Simulation summary

Within HSE, BiCsF₂O (Pnma, orthorhombic) is found to have a calculated band-gap energy of 4.6 eV. Tl2Ag2TeS (Pm) was studied in HSE, where its calculated band-gap energy equals 0.8 eV. BaCo₂Ga₂ (I4/mmm, tetragonal) was studied in r²SCAN, where its calculated band-gap energy equals 0.0 eV. B₈La (R3̄m, rhombohedral) was studied in GGA-PBE, where its calculated band-gap energy equals 0.0 eV. When As2Te3 (P21/c) is measured, the band gap is 1.0 eV. Within HSE, As₂Te₃ (arsenic(III) telluride) (P2₁/c, monoclinic) is found to have a calculated band-gap energy of 1.1 eV. Be₂CoW (P4mm, tetragonal) was studied in r²SCAN, where its calculated band-gap energy equals 0.0 eV. Within HSE, BiI₃Rb₄Sn (R3m, rhombohedral) is found to have a calculated band-gap energy of 0.4 eV. Be₅C₄MgSi (R3m, rhombohedral) was studied in HSE, where its calculated band-gap energy equals 0.1 eV. Experiment gives Ag3AuTe2 (cubic petzite, I4132) a band gap of 0.58 eV (powder, 300 K, UV-Vis-NIR diffuse reflectance). Within HSE, Ag₃AuTe₂ (Pc, monoclinic) is found to have a calculated band-gap energy of 0.8 eV. In the lab, PtSe2 (1T, P-3m1) shows a band gap of 0.62 eV (film, bilayer, scanning tunneling spectroscopy). Within HSE, 1T-PtSe2 (P-3m1) is found to have a calculated band-gap energy of 0.0 eV. Within r2SCAN+rVV10, LuOBr (lutetium oxide bromide) (Pmmn, orthorhombic) is found to have a calculated band-gap energy of 5.0 eV. Within HSE, CsLi3Hg2S4 (P3m1) is found to have a calculated band-gap energy of 1.8 eV.